Simulation summary

Formula & Symmetry & Case & measured & Method & Volume [Å³/atom] \\
\hline
cubic SnGe & F-43m, cubic & - & - & PBE & 30.1 \\
HfNbN2 & P-6m2 & - & - & PBE & 11.3 \\
orthorhombic CdZnSnO4 & Pmc21, orthorhombic & pressure: 8 GPa & - & PW91 & 11.7 \\
tetragonal Hg2ZnS3 & I-4m2, tetragonal & - & - & Stillinger-Weber (force field) & 23.2 \\
monoclinic Ti2SiGe & P2/m, monoclinic & -1.2% [100] uniaxial strain & - & PBEsol & 14.7 \\
tetragonal Li2MgZrO4 & I-4m2, tetragonal & - & - & PBEsol & 9.9 \\
monoclinic Y2GeSiO7 & C2/m, monoclinic & - & - & PBEsol & 13.5 \\
hexagonal TaSTe & P-6m2, hexagonal & - & - & PBE+D3(BJ) & 21.5 \\
cinnabar-type HgTe & - & pressure: 2 GPa & HgTe (F-43m) at ambient pressure: volume 34.01 Å³/atom (diffraction) & MACE-MPA-0 (machine-learned potential) & 31.0 \\
cubic HfPtSi & F-43m, cubic & - & HfPtSi (Pnma): volume 15.91 Å³/atom (diffraction) & PET-MAD-S 1.6 (machine-learned potential) & 18.6 \\
trigonal AlB2Sb3 & P-3m1, trigonal & - & - & r²SCAN+D3(BJ) & 20.9 \\
trigonal SiGe3 & P3m1, trigonal & - & - & PBEsol & 22.1 \\
orthorhombic LaGaSb2 & C2221, orthorhombic & - & - & PBEsol & 26.8 \\
monoclinic W4SeS7 & Cm, monoclinic & under biaxial strain of -1% in the (100) plane & - & r²SCAN+D3(BJ) & 18.0 \\
tetragonal NaInTe2 & I4/mcm, tetragonal & pressure: 1 GPa & NaInTe2 (I4/mcm) at ambient pressure: volume 31.53 Å³/atom (diffraction) & PBEsol & 28.8 \\
orthorhombic SnGeSe2 & Pmn21, orthorhombic & under biaxial strain of -2.25% in the (010) plane & - & LDA & 22.6 \\
SmTe & P63/mmc & started as wurtzite & - & PET-OMat-S (machine-learned potential) & 38.5 \\
orthorhombic BPS4 & I222, orthorhombic & - & volume 22.15 Å³/atom (diffraction) & r²SCAN+D3(BJ) & 21.6 \\
orthorhombic NbTiSi4 & Amm2, orthorhombic & - & - & PBEsol & 14.3 \\
Pb2SSe & P3m1 & - & - & LDA & 31.7 \\
rock-salt YSe & Fm-3m & - & volume 23.19 Å³/atom (diffraction) & PBE & 24.0 \\
rhombohedral CoNi4Si10 & R-3m, rhombohedral & -3% [0001] uniaxial strain & - & PBE & 13.1 \\
trigonal Sn4SiGe3 & P3m1, trigonal & under biaxial strain of -1.5% in the (0001) plane & - & LDA & 26.3 \\
monoclinic In2PAs & Pm, monoclinic & - & - & SevenNet-l3i5 (machine-learned potential) & 28.0 \\